Formula, Symmetry, Case, Functional, Remark, Calculated band gap [eV], measured
ordered Cd0.5Hg0.5Te, R3m, -, PBEsol, -, 0.00, -
CsK2TlF4, Cm, -, LDA, -, 3.52, -
CaZrB4, P6/mmm, -, BEEF-vdW, -, 0.00, -
Ba3CdN2O, P4/mmm, at the lattice parameters of Ba3CoN2O, HSE06, -, 0.95, -
InGa5PAs5, P3m1, -, r2SCANh+SOC, -, 0.99, -
Sr2CdBi2, Cmc21, at the lattice parameters of Sr2CdSb2, DD-r2SCANH+SOC, -, 0.26, -
YIn2BiSeS3, Pm, -, M11, "doubtful: the cells may differ in a second way, such as a distortion that only some of them made, so their differences needn't come from the stated change", 5.72, -
ordered Cs0.5Na0.5AgSe, P-3m1, -, PBEsol, doubtful: the gap is so narrow that the bands may be crossed or inverted, 0.11, -
La4IrIn3, Pmm2, -, r2SCAN+rVV10, -, 0.00, -
SnCdSeTe, P63mc, at the lattice parameters of SnZnSeTe, RS-DDH, -, 0.71, -
Ag2CO3, P21/m, at 7.5 GPa, TASK, -, 1.39, "Ag2CO3 (P21/m): optical gap 2.36 eV (from a Tauc plot for an indirect gap, at an unstated temperature, by diffuse reflectance, on a powder)"
HfCl2I2, P2/c, -, r2SCAN+rVV10, -, 2.71, -
Sr3Al2As4, C2/c, "biaxial ε∥ = -0.75%, (100) plane", HSE06, -, 1.78, -
RbLi2F3, Immm, -, DD-r2SCANH+SOC, -, 13.19, -
Ga4N3As, P3m1, -1.5% uniaxial strain along [1-100], HSE06, -, 0.00, -
alpha-Si3N4, P31c, +2.25% shear strain between [0001] and [11-20], CAM-B3LYP, -, 9.46, "unstrained Si3N4 (P31c): optical gap 5.6 eV (powder, diffuse reflectance edge)"
ordered SiSbTe1.5Se1.5, P1, -, optB86b-vdW, -, 0.48, -
MgSnZn2O4, Pmm2, -, OFR2, -, 0.00, -
cubic Cs2NaAlF6, Fm-3m, "biaxial ε∥ = +1%, (001) plane", r2SCAN, -, 7.95, -
Pd5Sn, C2/m, "biaxial ε∥ = +3%, (010) plane", PBEsol, -, 0.00, -
MgCd2P2, P-3m1, -, PBEsol, -, 0.29, -
MgB2GeN4, I-42m, -, LDA, -, 3.17, -
fluorite cerium dioxide, -, "ε = +1.5% along [001], all other strain components zero", revTPSS, -, 1.93, unstrained CeO2 (Fm-3m): band gap 3.19 eV
Ba2PdCuP2, Amm2, -, HSE06, -, 0.00, -